{"compound": "Ag2 S3 Se1", "space_group": "#9", "method": "r²SCAN", "calculated band gap [eV]": 1.53}
{"compound": "Al5 Ni1 Pt2 Ru2", "space_group": "#123", "method": "HSE06", "calculated band gap [eV]": 0.00}
{"compound": "Ba1 N2 Zr1(100) surface", "space_group": "#129", "system": "d_slab = 8.3 Å", "method": "HSE06", "calculated band gap [eV]": 2.13, "experimental value": "bulk Ba1 N2 Zr1 (P4/nmm): band gap 1.97 eV (polycrystal, optical absorption edge)"}
{"compound": "As1 La2 Se1", "space_group": "#123", "method": "GGA-PBEsol", "calculated band gap [eV]": 0.00}
{"compound": "Al2 As1 In1 P2(100) surface", "space_group": "#119", "system": "d_slab = 8.0 Å", "method": "HSE06", "calculated band gap [eV]": 1.89}
{"compound": "Al1 Ga3 Pd2 Pt2 Zr4", "space_group": "#44", "method": "HSE06", "calculated band gap [eV]": 0.00}
{"compound": "Ga2 In1 Pd8", "space_group": "#71", "method": "HSE06", "calculated band gap [eV]": 0.00}
{"compound": "As1 P1 Ru2 Y1", "space_group": "#42", "method": "HSE06", "calculated band gap [eV]": 0.00}
{"compound": "Ge6As4SbP", "space_group": "Cm", "method": "TASK", "calculated band gap [eV]": 1.00}
{"compound": "C2 N3 Nb2 Ti3(001) surface", "space_group": "#139", "system": "d_slab = 10.8 Å", "method": "HSE12s", "calculated band gap [eV]": 0.00}
{"compound": "Sr3Zn3Ga", "space_group": "P-1", "system": "(001) surface, 14.6 Å film", "method": "r²SCAN", "calculated band gap [eV]": 0.00}
{"compound": "Ag1 Mg1 Zr1(100) surface", "space_group": "#129", "system": "d_slab = 11.5 Å", "method": "HSE06", "calculated band gap [eV]": 0.00}
{"compound": "Ag5 Hf1", "space_group": "#123", "method": "HSE06", "calculated band gap [eV]": 0.00}
{"compound": "Ga2 In3 P5(010) surface", "space_group": "#44", "system": "d_slab = 10.1 Å", "method": "HSEsol", "calculated band gap [eV]": 1.70}
{"compound": "Al6 Cu3 Sr2", "space_group": "#189", "method": "HSE06", "calculated band gap [eV]": 0.00}
{"compound": "iridium monoboride (IrB)", "space_group": "#63", "system": "(100)-oriented surface, d_slab = 10.1 Å", "method": "HSE06", "calculated band gap [eV]": 0.00}
{"compound": "O6 Ti2 V1", "space_group": "#58", "method": "HSE12s", "calculated band gap [eV]": 3.36}
{"compound": "Cr2ZnC", "space_group": "R-3m", "system": "(11-20) surface, 4.2 Å film", "method": "r²SCAN", "calculated band gap [eV]": 0.00}
{"compound": "HfN", "system": "(11-20) film, about 8 Å thick, with Ti for the outermost Hf", "method": "HSE06", "calculated band gap [eV]": 0.00}
{"compound": "Br1 Ca1 H1 S1", "space_group": "#186", "method": "TASK", "calculated band gap [eV]": 5.98}
{"compound": "Al1 La2 Si1(110) surface", "space_group": "#11", "system": "d_slab = 10.0 Å", "method": "HISS", "calculated band gap [eV]": 0.00}
{"compound": "Ag2 Cd1 Ge1 Se1 Te3", "space_group": "#40", "method": "HSE12", "calculated band gap [eV]": 0.73}
{"compound": "Ca1 Cu1 O2(110) surface", "space_group": "#65", "system": "d_slab = 18.9 Å", "method": "v2-sregTM", "calculated band gap [eV]": 0.00, "experimental value": "bulk Ca1 Cu1 O2 (P4/mmm): band gap 1.5 eV"}
{"compound": "Ca1 Ni1 Sb2(100) surface", "space_group": "#129", "system": "d_slab = 4.3 Å", "method": "HSE06", "calculated band gap [eV]": 0.00}